Simulation summary

* zinc-blende BP (space group F$\bar{4}$3m): r2SCAN, quasi-harmonic to first order mean linear thermal expansion coefficient at room temperature from r2SCAN 3.1 ×10⁻⁶ K⁻¹, average linear thermal expansion coefficient from 300 to 1000 K calculated with r2SCAN 5.1 ×10⁻⁶ K⁻¹, mode-averaged Grüneisen parameter at room temperature calculated with the r²SCAN functional 0.76, constant-volume thermal pressure coefficient at room temperature from the r2SCAN functional 1.56 MPa/K, axial thermal expansivity along a at room temperature from r²SCAN 3.1 ×10⁻⁶ K⁻¹, linear thermal expansion coefficient along the b axis at room temperature (r2SCAN) 3.1 ×10⁻⁶ K⁻¹; vs experiment: linear thermal expansion coefficient = 2.94 10⁻⁶/K (300 K, handbook value), linear thermal expansion coefficient = 3.65 10⁻⁶/K (zincblende)
* K$_{2}$CdGeTe$_{4}$ (space group I$\bar{4}$2m): r2SCAN+rVV10 total magnetic moment per atom 0.00 μB per atom